Ca7Rh20B14 (Fmmm): theory against experiment

### Volume
| source | value | notes |
|---|---|---|
| experiment | 13.16 Å³/atom | diffraction |
| r²SCAN | 13.16 Å³/atom | calculated |